Calculated properties

r2SCAN+rVV10 predicts that cubic SbSe$_2$ (Pa-3, no. 205) (remark: doubtful: it includes the strain energy of another functional's geometry) has a formation enthalpy of -0.02 eV atom⁻¹.
EAM (force field) predicts that hcp Mg (P6$_3$/mmc, no. 194) (+3% biaxial strain parallel to (0001), zero out-of-plane strain) has a minimum optical phonon frequency ω$_{min}$ at the Γ point (imaginary modes negative) of 159.2 cm-1.
GGA-PBEsol predicts that ZnLuAlS4 (I-4) has a K$_0$ of 29 GPa.
PBEsol+DMFT predicts that Ca2Rh3Pt (R-3m) (at 2.5 GPa) has a calculated energy band gap of 0.00 eV.
When unstrained Sn2TiO4 (P42/mbc) is measured, the band gap is 1.5 eV (powder, surface photovoltage spectroscopy). DD-RSH-CAM gives tetragonal Sn$_2$TiO$_4$ (P4$_2$/mbc, no. 135) (-1.5% axial strain in the [110] direction) a calculated energy band gap of 2.16 eV.
HSE06+BSE gives orthorhombic YLuO$_3$ (Pnma, no. 62) a RI at 589 nm (incl. excitons) of 2.030.
PBEsol+U+SOC predicts that GdVO4 (I41/amd) (-2.4% uniaxial strain along [001]) has a maximum spin magnetic moment on a single atom of 6.807 Bohr magnetons and a maximum absolute site-resolved orbital moment m$_{orb}$ of 0.007 Bohr magnetons.
r²SCAN predicts that hexagonal LaPd$_2$Ga (P6$_3$/mmc, no. 194) has a formation enthalpy of -0.88 eV atom⁻¹.
GGA-PBEsol predicts that tetragonal Fe$_2$PtPdNi$_4$ (P4/mmm, no. 123) has an atomic volume of 11.9 Å3/atom.
HSE predicts that hexagonal LaGe$_4$C$_4$ (P-6m2, no. 187) (remark: doubtful: it includes the strain energy of another functional's geometry) has a formation enthalpy of 0.75 eV atom⁻¹.
BLYP predicts that Ag2Pd2SbAs (P4mm) (on the lattice of Rh2Pd2SbAs) has a N(E) within ~0.2 eV of E$_F$ of 0.373 states/eV per atom.
GGA-PBEsol predicts that tetragonal CaPt$_2$Al (P4/mmm, no. 123) has a minimum optical phonon frequency ω$_{min}$ at the Γ point (imaginary modes negative) of 79.48 cm-1.